Computed values

Compound & Symmetry & System & Theory & Remark & Highest zone-center phonon frequency [cm⁻¹] & experiment \\
\hline
rock-salt InAs & Fm-3m & +1% biaxial strain in the (001) plane & GGA-PBEsol & without LO-TO splitting & 132 & unstrained InAs (F-43m): highest zone-centre phonon = 221.8 cm⁻¹ (polycrystal, 295 K, micro-Raman) \\
Ga5P4Sb & R3m & - & SG4 & without LO-TO splitting & 369 & - \\
BaSrCu₃O₅ & Amm2 & -1% biaxial strain in the (001) plane & r²SCAN & without LO-TO splitting & 589 & - \\
Zn2SSe & Pmm2 & - & r²SCAN & without LO-TO splitting & 323 & - \\
EuSb₂O₄I & P4/mmm & - & GGA-PBEsol & without LO-TO splitting & 454 & - \\
ZnLaScCd & F4̄3m & - & HSE & without LO-TO splitting & 153 & - \\
RePt₂ & Cmcm & - & CHGNet 0.3.0 (machine-learned potential) & doubtful: it relaxed to a cell whose proportions differ from the given one's by over 8%; without LO-TO splitting & 159 & - \\
InGaPAs & Pm & - & r²SCAN & without LO-TO splitting & 328 & - \\
KBeSb & P6₃/mmc & - & HSE & without LO-TO splitting & 510 & - \\
TaNbV₄ & F4̄3m & - & GGA-PBEsol & without LO-TO splitting & 366 & - \\
LaIrCuZn & R3m & on the lattice of SrIrCuZn & GGA-PBEsol & without LO-TO splitting & 228 & - \\
BiSbSTe2 & Cm & -2% uniaxial strain along [010] & r2SCAN+D3(BJ) & without LO-TO splitting & 227 & - \\
PbZn₃S₂Te₂ & R3m & on the lattice of CdZn3S2Te2 & GGA-PBEsol & without LO-TO splitting & 327 & - \\
FrCsAgGaCl₆ & F4̄3m & on the lattice of FrCsAgInCl6 & GGA-PBEsol & without LO-TO splitting & 245 & - \\
Ni₂In₂Sb & P3̄m1 & on the lattice of Au2In2Sb & MACE-MPA-0 (machine-learned potential) & without LO-TO splitting & 171 & - \\
GdPdSb & F4̄3m & - & GGA-PBEsol & without LO-TO splitting & 147 & - \\